As measured, LaScO3 (Pnma) has a volume of 13.31 Å³/atom (diffraction).
Task: estimate the HSE06 hybrid DFT result for rhombohedral lanthanum scandium oxide in R-3c.
Answer: volume per atom 13.2 Å3/atom

Measurements on NbRu (P4/mmm) find a volume of 15.21 Å³/atom (diffraction).
Q: What does r2SCAN meta-GGA give for orthorhombic NbRu in Immm (no spin)?
A: The volume per atom is 15.8 Å3/atom.

Task: estimate the r2SCAN+D4 result for La3AlC3 in Pmma.
Answer: volume per atom 21.8 Å3/atom

Task: estimate the HSE06 hybrid DFT result for Sr2MgP2 in Cmc21.
Answer: volume per atom 26.8 Å3/atom

Q: What does HSE06 hybrid DFT give for ZrNbN3 in Pnma?
A: The volume per atom is 10.6 Å3/atom.

Task: estimate the DFT (PBEsol) result for cubic Zr7Pd16InGa8 in Fm-3m.
Answer: volume per atom 16.1 Å3/atom

In the lab, Li17Ag3Sn6 (P31m) shows a volume of 18.43 Å³/atom (223 K, diffraction).
Task: estimate the r2SCAN+rVV10 result for trigonal Li17Ag3Sn6 in P31m.
Answer: volume per atom 18.1 Å3/atom

Q: What does r2SCAN meta-GGA give for tetragonal Ta54N in P4/mmm (no spin)?
A: The volume per atom is 17.8 Å3/atom.

Task: estimate the OFR2 result for orthorhombic Mn5Co3 in Cmmm.
Answer: volume per atom 10.8 Å3/atom

Task: estimate the r2SCAN meta-GGA result for cubic LiPd6Ge in Fm-3m.
Answer: volume per atom 14.5 Å3/atom

Q: What does r2SCAN meta-GGA give for NaAu2Zn3 in P6/mmm?
A: The volume per atom is 18.1 Å3/atom.

Task: estimate the r2SCAN+rVV10 result for orthorhombic BaY2MgO5 in Pnma.
Answer: volume per atom 13.7 Å3/atom